DFT results

3C-SiC
functional: PET-MAD-S 1.6 (machine-learned potential)
volume: 10.3 Å³/atom
measured: volume = 10.35 Å³/atom (diffraction)

S [P3221]
functional: r²SCAN
volume: 27.4 Å³/atom
measured: S (Fddd): volume = 25.76 Å³/atom (298 K, diffraction)

Ga3AsSb2 [P3m1]
functional: revPBE
volume: 29.2 Å³/atom

P5I2 [R-3m]
functional: PBE+D3(BJ)
volume: 21.0 Å³/atom

InTe [R3m, rhombohedral]
functional: r²SCAN+D3(BJ)
volume: 36.0 Å³/atom
measured: InTe (Fm-3m): volume = 29.22 Å³/atom (diffraction)

orthorhombic Ca$_2$Si, ε_[010] = -2%, uniaxial
functional: SevenNet-0+D3(BJ) (machine-learned potential)
volume: 26.3 Å³/atom

CdLiBi [P4/nmm, tetragonal]
functional: PET-OMat-S (machine-learned potential)
volume: 24.1 Å³/atom

InNaO [P4/mmm, tetragonal], biaxially strained by +1.2% in the (001) plane
functional: LDA
volume: 16.2 Å³/atom

Ga2InBN4 [P-6m2]
functional: rev-vdW-DF2
volume: 15.5 Å³/atom

NbSnS$_4$ [P-6m2, hexagonal]
functional: LDA
volume: 19.3 Å³/atom

Cd$_3$Zn$_5$S$_8$ [P3m1, trigonal]
functional: r²SCAN
volume: 21.7 Å³/atom

C11b WSi$_2$
functional: MS2
volume: 13.3 Å³/atom
measured: volume = 13.48 Å³/atom (diffraction)